{"formula": "Be3CdS4", "sg": "P-43m", "xc": "r2SCAN meta-GGA", "computed band gap [eV]": 3.7}
{"formula": "Al5PAsSb3", "sg": "R3m", "xc": "SCAN+rVV10", "computed band gap [eV]": 0.7}
{"formula": "chloromagnesite (anhydrous magnesium chloride)", "xc": "DSH", "computed band gap [eV]": 9.0, "experiment": "band gap = 9.2 eV"}
{"formula": "TaMo2", "sg": "Cmcm", "xc": "PBEsol+DMFT", "computed band gap [eV]": 0.0}
{"formula": "Ga3BN2P2", "sg": "P-4m2", "case": "on the lattice of Al3BN2P2", "xc": "sX-LDA", "computed band gap [eV]": 0.7}
{"formula": "CsSrBiBr6", "sg": "P312", "case": "+0.8% biaxial strain in the (11-20) plane", "xc": "HISS", "computed band gap [eV]": 4.8}
{"formula": "CdSnSb2", "sg": "I-42d", "case": "+2.4% biaxial strain in the (100) plane, other dimensions held", "xc": "r2SCAN+rVV10", "computed band gap [eV]": 0.0}
{"formula": "TiIrAl", "sg": "P-62m", "xc": "HISS+SOC", "computed band gap [eV]": 0.0}
{"formula": "calcium metastannate (CaSnO3)", "sg": "Imma", "xc": "r2SCAN meta-GGA", "computed band gap [eV]": 3.0, "experiment": "CaSnO3 (Pnma): optical gap = 4.44 eV (at an unstated temperature)"}
{"formula": "NaAg3Cl2I2", "sg": "C2", "xc": "HSE06 hybrid DFT", "computed band gap [eV]": 3.0}
{"formula": "Mg2Zn2STe3", "sg": "Pmm2", "xc": "HSEsol", "computed band gap [eV]": 1.9}
{"formula": "Ag4SiGeS6", "sg": "Cm", "xc": "HSE06 hybrid DFT", "computed band gap [eV]": 1.1}
{"formula": "SrPb3Te4", "sg": "Cmmm", "xc": "optB88-vdW", "computed band gap [eV]": 1.1}
{"formula": "VRuCoSi3", "sg": "R3m", "case": "-2% biaxial strain in the (0001) plane", "xc": "HISS", "computed band gap [eV]": 0.0}
{"formula": "Nb4B2SnTe", "sg": "P-6m2", "xc": "MS-PBEl", "computed band gap [eV]": 0.0}
{"formula": "chalcopyrite CuAlSe2", "sg": "I-42d", "case": "-1% biaxial strain in the (100) plane", "xc": "DFT (PBEsol)", "computed band gap [eV]": 1.0, "experiment": "unstrained CuAlSe2 (I-42d): band gap = 2.74 eV (single crystal, 77 K, photoreflectance A exciton)"}